At the self-consistent phonons (a learned potential corrected by PBEsol, on DFT's structure as the potential relaxed it when warm) level, Cs2TeF6 (#225) (temperature: 300) shows a static frequency of the softest superlattice mode at 300 K from SCPH using an interatomic potential corrected to PBEsol of -36 cm⁻¹, a static frequency of the softest cell-doubling phonon at 300 K (SCPH, PBEsol-corrected potential) of -27 cm⁻¹, a static SCPH frequency of the lowest Γ-point optical mode at 300 K with a PBEsol-corrected potential of -36 cm⁻¹, an anharmonicity metric σ_A (SCPH, T = 300 K, relaxed with an MLFF corrected to the PBEsol level) of 0.48 and a V_atom (300 K, SCPH, PBEsol-corrected machine-learned force field) of 24.06 A^3/atom.

When Ba3In2O5Cl2 (I4/mmm) is measured, the volume is 18.64 Å³/atom (diffraction). At the r2SCAN+rVV10 level, Ba3In2O5Cl2 (#199) shows a volume of 22.9 A^3/atom.

At the r²SCAN level, Sr2Cu2Ga (#164) shows a volume of 27.9 A^3/atom.

At the PBEsol, at 300 K with vibrations level, Rb2Mo3As3 (#187) shows a finite-temperature volume V at 300 K (DFT-PBEsol, vibrations included) of 26.22 A^3/atom.

According to r2SCAN+D4, AgCuWSe4 (I222) has a DOS effective mass of electrons m_de of 2.46 mₑ, a minimum CB to CB+1 separation ΔE_min around the CBM of 0.09 eV, a minimum directional electron effective mass of 1.48 mₑ, a largest principal value of the conduction-band effective mass tensor of 6.43 mₑ, an energy of the next band above the CBM at the same k-point, relative to the CBM of 0.09 eV and a valence-band DOS effective mass of 3.20 mₑ.

At the r2SCAN+rVV10 level, CaHfBr6 (#148) shows an E_form of -1.82 eV/atom.

According to PBEsol, RbLi2AcF6 (P4/mmm) has a density of 5.99 g/cc.

According to rev-vdW-DF2, SbI2F (#44) has a volume of 34.5 A^3/atom.

At the HSE06 level, Na4TiS4 (#121) shows an E_form of -1.33 eV/atom.

According to a calculation of effective masses (r2SCAN on HSE06's structure, without spin-orbit coupling), ZnInPS (#160) has a ⟨m_h*⟩ of 0.48 mₑ, a DOS effective mass of electrons m_de of 0.15 mₑ, a minimum directional electron effective mass of 0.15 mₑ, a largest principal value of the conduction-band effective mass tensor of 0.16 mₑ, an energy of the next band above the CBM at the same k-point, relative to the CBM of 1.26 eV and a valence-band DOS effective mass of 1.19 mₑ.

According to r²SCAN, Ta3GaB4 (#47) has a net magnetization of 0.00 μB/atom.

According to r2SCAN+rVV10, Na2LiAlF6 (#33) has an E_form of -3.42 eV/atom.

According to derived from perturbation theory for the dielectric response (r2SCAN), IrI2Cl (#12) has a principal refractive index difference n_z − n_y (n_x ≤ n_y ≤ n_z) of 0.239.

Measurements on GaP0.5As0.5 (alloy, F-43m) find a smallest direct gap of 2.04 eV (polycrystal, 1e+17 carriers per cm³, 300 K, electroreflectance). At the G0W0@r2SCAN level, CuPt-ordered Ga2AsP (R3m) (start: r²SCAN) shows a smallest vertical quasi-particle gap at the G₀W₀ level with an r²SCAN reference of 2.04 eV and a minimum direct gap minus fundamental gap from G0W0 on top of r2SCAN of 0.00 eV.

At the r2SCAN+rVV10, from the optical spectrum level, PbZrCl2 (#164) shows a plasma frequency of the Drude term of 4.93 eV.

At the r2SCAN+rVV10 level, P2TeO7 (#2) shows a position of the strongest infrared absorption line in the range 770 to 1250 cm⁻¹ of 954 cm⁻¹, an intensity of the strongest IR band in the 770–1250 cm⁻¹ region relative to the total IR intensity at all frequencies of 22 %, an IR intensity of the strongest mode between 770 and 1250 cm⁻¹ of 2407 km/mol per formula unit and a ΣI_IR/V (770–1250 cm⁻¹) of 63.66 km/mol per Å³.

According to PBEsol, harmonic, Ag2BaSiTe4 (#23) has a lowest non-acoustic phonon frequency at Γ using the PBEsol functional (negative values denote imaginary modes) of -12 cm⁻¹, a highest Γ-point phonon frequency without LO-TO splitting (PBEsol) of 347 cm⁻¹, a lowest phonon frequency at cell-doubling q-points (PBEsol, negative if imaginary) of 10 cm⁻¹, a PBEsol minimum phonon frequency ω_min (negative if imaginary, otherwise set to 0) of -12 cm⁻¹ and a PBEsol wavenumber of the highest phonon mode of 358 cm⁻¹.

At the r2SCAN+rVV10 level, PdIBr (#14) shows a calculated Kane energy parameter of the lowest vertical band-to-band transition of 0.63 eV.

According to r²SCAN, LaLuCd2In2 (P3m1) has a density of 8.17 g/cc, a decomposition energy (negative if stable) of -8 meV atom⁻¹, a cohesive energy per atom of 3.06 eV/atom and a density of states at the Fermi energy of 0.16 per eV per atom.

At the r2SCAN+rVV10 level, InTeCl (Pm) (remark: without LO-TO splitting) shows a highest Γ-point phonon frequency of 335 cm⁻¹.

At the r2SCAN+rVV10 level, beryllium fluoride (#175) (remark: without LO-TO splitting) shows a highest Γ-point phonon frequency of 981 cm⁻¹.

In experiments on MgZn2 (P63/mmc), the formation enthalpy is -32.7 kJ/mol, or -0.113 eV/atom (MgZn2 type (C14), 298 K). According to LDA, eta-MgZn2 has an E_form of -0.16 eV/atom.

According to r²SCAN, CsRbBr6 (P21/m) has a volume of 38.2 A^3/atom.

According to r²SCAN, CaThAl4C4 (#164) has a volume of 13.3 A^3/atom.

According to r2SCAN+rVV10, wurtz-kesterite copper zinc germanium sulfide has a static dielectric constant κ of 9.7.

According to r²SCAN, tungsten phosphide (#187) has a ρ_ph(300 K) along the most conductive axis of 7.54 μΩ-cm, an electrical resistivity anisotropy ratio (max/min) of 1.67, an electrical resistivity due to phonon scattering at 77 K, calculated with Ziman's formula and the r2SCAN functional of 1.30 μΩ-cm, a phonon-limited (1/ρ)(dρ/dT) at T = 300 K from r2SCAN of 0.393 % per K, an electron transport lifetime τ_tr at 300 K (Drude model, r2SCAN) of 13.2 fs and a r2SCAN plasma frequency of 6.00 eV.

At the r²SCAN level, Sc4SnN3 (#156) shows a volume of 14.1 A^3/atom.

According to HSE06, zinc hydroxide (#164) has a calculated E_g^dir of 4.90 eV.

At the r2SCAN+D4 level, La2TeI2 (#164) shows a volume of 39.4 A^3/atom.

According to r2SCAN+rVV10, Li2Zn2In3P5 (#119) has an E_form of -0.46 eV/atom.

As measured, Th3Ge2 (P4/mbm) has a density of 10.48 g/cm³ (tetragonal). At the r²SCAN level, Th3Ge2 (#127) shows a density of 10.50 g/cc, a decomposition energy (negative if stable) of -4 meV atom⁻¹, a cohesive energy per atom of 5.87 eV/atom and a density of states at the Fermi energy of 0.83 per eV per atom.

According to r2SCAN+rVV10, RbKO (F-43m) has a density of 3.37 g/cc and a cohesive energy per atom of 2.69 eV/atom.